Calculated properties

Within HSEsol, silver metatitanate (space group C2/c) is found to have a volume of 13.1 Å³/atom. Measurements on Ag2TiO3 (C2/c) find a volume of 13.18 Å³/atom (diffraction).
Within DFT-r2SCAN, NdNiSi2 (space group Cmcm) is found to have a bulk modulus of 122 GPa.
Within phonons at Γ and the response to a field (r2SCAN+rVV10), cristobalite-like germanium(IV) selenide (space group I-42d) is found to have a static permittivity, as AMSET was given it of 9.8 and a polar phonon's effective energy of 21 meV.
InSI (space group P21/c) was studied in DFT-HSE06 (remark: without LO-TO splitting), where its highest zone-center phonon frequency equals 338 cm-1.
CuCd2InSe4 (space group Cm) was studied in r2SCAN+rVV10, where its shear modulus equals 17 GPa and its Young's modulus equals 47 GPa.
Co13Ir2 (space group P-1) was studied in DFT-r2SCAN, where its shear modulus equals 107 GPa and its Young's modulus equals 274 GPa.
Mg3In2Se6 (space group R-3m) (temperature: 900, bands: hse06, carriers: electrons, doping: 19) was studied in strained cells' stresses (r2SCAN+rVV10), where its longitudinal modulus, as AMSET was given it equals 66 GPa.
bismuth triselenide (space group R-3m) was studied in HSE06+D3, where its calculated least direct gap equals 0.58 eV, its density equals 7.98 g/cm³ and its energy above competing phases equals -63 meV/atom. As measured, it has a band gap of 0.27 eV (tetradymite, 298 K) and a density of 7.51 g/cm³ (tetradymite).
Within DFT-HSE06, Sc3AlO6 (space group Cmc21) is found to have a volume of 10.8 Å³/atom.
Within DFT-r2SCAN, Y6CoNi (space group Pmc21) is found to have a net magnetic moment of 0.14 μB/atom.
Within G0W0 from r2SCAN, InNbO4 (space group P2/c) is found to have a calculated least direct gap by G0W0, before the exciton of 5.20 eV.
Fe3Pt4Ga (space group Pmmm) was studied in DFT-r2SCAN, where its net magnetic moment equals 1.35 μB/atom.